{"compound": "rock salt EuS", "method": "PBE", "V/N [Å³/atom]": 25, "expt.": "volume = 26.58 Å³/atom (diffraction)"}
{"compound": "SrBi2O6", "space_group": "P-31m", "method": "LDA", "V/N [Å³/atom]": 15, "expt.": "volume = 15.77 Å³/atom (diffraction)"}
{"compound": "InAlP2", "space_group": "I-42d, no. 122", "method": "BLYP", "V/N [Å³/atom]": 24}
{"compound": "tetragonal TlSe", "space_group": "I4/mcm, no. 140", "method": "optB88-vdW", "V/N [Å³/atom]": 29, "expt.": "volume = 28.02 Å³/atom (diffraction)"}
{"compound": "YTe3", "space_group": "Cmcm", "method": "BLYP", "remark": "it relaxed far from the starting structure", "V/N [Å³/atom]": 48}
{"compound": "LaRhO3", "space_group": "Pnma, no. 62", "method": "HSE06", "V/N [Å³/atom]": 12, "expt.": "volume = 12.43 Å³/atom (294 K, diffraction)"}
{"compound": "TaCl5", "space_group": "C2/m, no. 12", "method": "PBEsol", "V/N [Å³/atom]": 30, "expt.": "volume = 26.38 Å³/atom (193 K, diffraction)"}
{"compound": "MnGeP2", "space_group": "I-42d, no. 122", "method": "B3LYP", "V/N [Å³/atom]": 22}
{"compound": "CaSi2B2O8", "space_group": "Pnma, no. 62", "method": "PBE0", "V/N [Å³/atom]": 11, "expt.": "volume = 10.46 Å³/atom (diffraction)"}
{"compound": "BeBr2", "space_group": "Ibam", "method": "r²SCANh", "V/N [Å³/atom]": 29, "expt.": "volume = 26.77 Å³/atom (diffraction)"}
{"compound": "BaGd2CuO5", "space_group": "Pnma", "method": "PBEsol", "V/N [Å³/atom]": 14, "expt.": "volume = 14.16 Å³/atom (diffraction)"}
{"compound": "Hg3AsS4Br", "space_group": "P63mc, no. 186", "method": "revTPSS", "V/N [Å³/atom]": 26}
{"compound": "YbAgGe", "space_group": "P-62m", "method": "PBE+D3", "V/N [Å³/atom]": 20, "expt.": "volume = 19.81 Å³/atom (diffraction)"}
{"compound": "rock salt LiCl", "method": "rev-vdW-DF2", "V/N [Å³/atom]": 17, "expt.": "volume = 17.00 Å³/atom (diffraction)"}
{"compound": "CaC2-type LuC2", "method": "HSE06+D3", "V/N [Å³/atom]": 12}
{"compound": "Cs2Cd3Te4", "space_group": "Ibam, no. 72", "method": "HSE06", "V/N [Å³/atom]": 40, "expt.": "volume = 37.08 Å³/atom (diffraction)"}
{"compound": "pseudo-hollandite TlCr5Se8", "method": "LDA", "V/N [Å³/atom]": 18, "expt.": "volume = 20.76 Å³/atom (diffraction)"}
{"compound": "Mn7SiO12", "space_group": "I41/acd, no. 142", "method": "MS2", "V/N [Å³/atom]": 10, "expt.": "volume = 10.38 Å³/atom (diffraction)"}
{"compound": "orthorhombic CaCl2", "space_group": "Pnnm, no. 58", "method": "PBE", "V/N [Å³/atom]": 29, "expt.": "volume = 28.09 Å³/atom (diffraction)"}
{"compound": "C15 TaCo2", "method": "revPBE+D3", "V/N [Å³/atom]": 12, "expt.": "volume = 12.59 Å³/atom (diffraction)"}
{"compound": "Pd2Al", "space_group": "Pnma, no. 62", "method": "OFR2", "V/N [Å³/atom]": 14}
{"compound": "C15 Laves phase CeIr2", "method": "r2SCAN", "V/N [Å³/atom]": 18}
{"compound": "β-Ga2O3", "space_group": "C2/m, no. 12", "method": "revTPSS", "V/N [Å³/atom]": 11, "expt.": "volume = 10.44 Å³/atom (273 K, diffraction)"}
{"compound": "TiMn2", "space_group": "P63/mmc, no. 194", "method": "B3LYP", "V/N [Å³/atom]": 16, "expt.": "volume = 13.27 Å³/atom (diffraction)"}
{"compound": "A15 Mo3Si", "space_group": "Pm-3n", "method": "r2SCAN", "V/N [Å³/atom]": 15, "expt.": "volume = 14.58 Å³/atom (diffraction)"}
{"compound": "NbSbO4", "space_group": "Pna21", "method": "PBEsol", "V/N [Å³/atom]": 13, "expt.": "volume = 13.47 Å³/atom (diffraction)"}
{"compound": "scheelite-type BaMoO4", "system": "on the r2SCAN structure", "method": "AFQMC", "remark": "in a supercell of 12 atoms, carried to the infinite crystal by the RPA", "V/N [Å³/atom]": 17, "expt.": "volume = 16.67 Å³/atom (298 K, diffraction)"}
{"compound": "Tl2S", "space_group": "R3, no. 146", "method": "r²SCANh", "V/N [Å³/atom]": 31, "expt.": "volume = 28.71 Å³/atom (diffraction)"}
{"compound": "K3NaSn3Se8", "space_group": "P4/nbm, no. 125", "method": "AM05", "V/N [Å³/atom]": 31}
{"compound": "orthorhombic Ba2SiO4", "space_group": "Pnma, no. 62", "method": "SCAN", "V/N [Å³/atom]": 16, "expt.": "volume = 15.84 Å³/atom (diffraction)"}
{"compound": "α-CaB4O7", "method": "PBE", "V/N [Å³/atom]": 10}
{"compound": "monoclinic CuF2", "space_group": "P21/c", "method": "r²SCAN+U", "V/N [Å³/atom]": 11, "expt.": "volume = 11.45 Å³/atom (diffraction)"}